Computed values

| formula | symmetry | case | method | remark | result | measured |
|---|---|---|---|---|---|---|
| monoclinic ferrous pyrophosphate | C2/m | neutral oxygen vacancy (V$_\text{O}$) (site 1 of 3), 33-site supercell | HSE | - | calculated energy gap between occupied and unoccupied states 3.514 eV; total spin moment per cell 24 μ_B; highest spin magnetic moment among all atomic sites 3.647 μ_B | - |
| InAl3P2Sb2 | Cm | - | PET-MAD-S 1.6 (machine-learned potential) | - | polycrystalline shear modulus in the Voigt-Reuss-Hill approximation 30.23 GPa; Hill-averaged Young's modulus 77.60 GPa; maximum phonon frequency at Γ (simulation cell) 409.9 cm^-1; VRH Poisson's ratio 0.283; estimated Vickers hardness (empirical correlation) 4.565 GPa; longitudinal wave velocity of the polycrystalline aggregate 5.005 km/s | - |
| orthorhombic Cd$_7$PbS$_8$ | Amm2 | - | DD-RSH-CAM | - | calculated largest energy gap near the Fermi level 1.760 eV; calculated energy gap between occupied and unoccupied states 1.760 eV | - |
| orthorhombic Mo$_8$W$_3$Ta | Immm | (001) surface, film thickness 9.4 Å | HSE | - | density of electronic states g(E) within roughly 0.2 eV on either side of the Fermi level 0.674 states/eV per atom | - |
| orthorhombic ZrSSe | Pmn2$_1$ | neutral sulfur vacancy (V$_\text{S}$) (site 2 of 2), 24-site supercell | HSE06+D3(BJ) | doubtful: the moment doesn't fit the electron count, so bands are partly filled on this k-mesh | calculated largest energy gap near the Fermi level 0.421 eV; calculated energy gap between occupied and unoccupied states 0.000 eV; total spin moment per cell 1.5 μ_B; highest spin magnetic moment among all atomic sites 0.199 μ_B | ZrSSe (P-3m1): band gap 1.46 eV (single crystal, n-type, approximate) |
| BaIr2B2 | I4/mmm | (101) surface, 11.1 Å film | PBEsol+SOC | - | calculated E$_g$ 0.00 eV | - |
| orthorhombic W$_2$NbTiN$_4$ | Amm2 | - | PBEsol+DMFT | - | maximum PM-phase persistent d-shell moment 0.070 μ_B; instantaneous d-shell moment (maximum over sites) 1.576 μ_B | - |
| Ga4BP5 | R3m | - | HSE | - | cell length a 3.740 angstrom; c 46.11 angstrom; ρ 3.965 g/cm^3; average nearest-neighbor distance 2.240 angstrom; minimum distance between any two atoms 1.958 angstrom | - |
| tetragonal BiSn$_4$La$_3$ | I4/mcm | neutral lanthanum vacancy (V$_\text{La}$) (8-fold site), 32-site supercell | r²SCAN | - | average displacement of first-nearest-neighbor atoms away from the defect site -0.031 angstrom; maximum host-atom displacement 0.116 angstrom | - |
| monoclinic AgSbSe$_3$ | C2/m | - | r²SCAN | - | density of electronic states g(E) within roughly 0.4 eV on either side of the Fermi level 0.419 states/eV per atom | - |
| monoclinic Ti$_4$HfC$_5$ | C2/m | (100) surface, film thickness 8.9 Å | GGA-PBEsol | - | vacuum work function 4.01 eV | - |
| orthorhombic CoIr$_2$Mo | Cmcm | substitutional rhodium on the cobalt site (Rh$_\text{Co}$), substitution level 1/8 | GGA-PBEsol | - | substitutional energy -0.15 eV | - |
| FrCrSe2 | R3m | (11-20) surface, 7.7 Å film | HSE | doubtful: it includes the strain energy of another functional's geometry | surface energy σ 0.24 J m-2 | - |
| orthorhombic NiYGe$_3$ | Cmmm | (100) surface, film thickness 4.0 Å | GGA-PBEsol | - | surface energy σ 1.31 J m-2 | - |
| hexagonal barium disilicide | P6/mmm | substitutional copper on the silicon site (Cu$_\text{Si}$), substitution level 1/24 | GGA-PBEsol | - | substitutional energy -0.66 eV | - |
| orthorhombic CuSr$_2$F$_6$ | Cmce | - | r²SCAN | - | calculated largest energy gap near the Fermi level 2.955 eV; calculated energy gap between occupied and unoccupied states 2.545 eV | - |
| hcp hafnium | - | (0001) surface, film thickness 12.5 Å | rSCAN | - | vacuum work function 4.59 eV | Hf (hcp, P63/mmc): work function 3.6 eV (polycrystal) |
| orthorhombic SnPb$_2$S$_3$ | Pmmn | (010) surface, film thickness 18.6 Å | r²SCAN | - | ionisation energy 4.28 eV | - |
| NbSe2 | P63/mmc | W substituting for Nb (site 1 of 2), 25% W | rMGGAC | - | density of electronic states g(E) within roughly 0.4 eV on either side of the Fermi level 0.562 states/eV per atom | - |
| Sc4Pd2AuGa | R-3m | (10-10) surface, 6.7 Å film | r²SCAN | - | vacuum work function 3.42 eV | - |
| monoclinic Al$_5$Ga$_4$Zn | P2/m | (110) surface, film thickness 6.1 Å | HSE | doubtful | density of electronic states g(E) within roughly 0.2 eV on either side of the Fermi level 0.352 states/eV per atom | - |
| tetragonal Zn$_4$SiGeO$_8$ | I$\bar{4}$ | - | GGA-PBEsol | - | effective mass of electrons 0.29 m0 | - |
| tetragonal VMg$_6$CaO$_8$ | P4/mmm | neutral magnesium vacancy (Vac$_\text{Mg}$) (site 1 of 3), 32-site supercell | GGA-PBEsol | - | total spin moment per cell 4 μ_B; highest spin magnetic moment among all atomic sites 1.594 μ_B | - |
| cubic palladium diselenide | Pa$\bar{3}$ | - | MACE-MPA-0 (machine-learned potential) | - | mean atomic volume 20.4 Å³/atom | PdSe2 (Pbca): volume 21.20 Å³/atom (diffraction) |
| tetragonal MnCrV$_2$ | P4/mmm | - | HSE12 | - | density of electronic states g(E) within roughly 0.4 eV on either side of the Fermi level 0.453 states/eV per atom | - |
| monoclinic In$_3$Se$_2$S$_2$ | C2/m | - | MS-B86bl | doubtful: it includes the strain energy of another functional's geometry | ΔH$_f$ -0.43 eV per atom | - |
| tetragonal Sn$_3$Nb$_4$ | I4/mmm | - | rev-vdW-DF2 | doubtful: it includes the strain energy of another functional's geometry | ΔH$_f$ -0.02 eV per atom | - |
| NaCl-type lutetium monoselenide | - | - | SOGGA | - | mean atomic volume 21.2 Å³/atom | volume 21.67 Å³/atom (diffraction) |
| hexagonal W$_5$VN$_6$ | P$\bar{6}$m2 | substitutional carbon on the nitrogen site (C$_\text{N}$) (site 1 of 3), substitution level 1/24 | GGA-PBEsol | - | density of electronic states g(E) within roughly 0.4 eV on either side of the Fermi level 0.470 states/eV per atom | - |
| MoN | P63/mmc | Zn substituting for Mo (site 1 of 2), 6.25% Zn | MS-PBEl | - | density of electronic states g(E) within roughly 0.4 eV on either side of the Fermi level 0.355 states/eV per atom | - |
| tetragonal In$_3$Hf$_5$ | P4/mmm | (110) surface, film thickness 10.9 Å | r2SCAN+D3(BJ) | doubtful: it includes the strain energy of another functional's geometry | surface energy σ 1.88 J m-2 | - |
| Co11PbSi4 | Pm-3m | - | r²SCAN | - | density of electronic states g(E) within roughly 0.4 eV on either side of the Fermi level 0.525 states/eV per atom; spin polarization near E$_F$ -40.37 %; highest spin magnetic moment among all atomic sites 1.933 μ_B | - |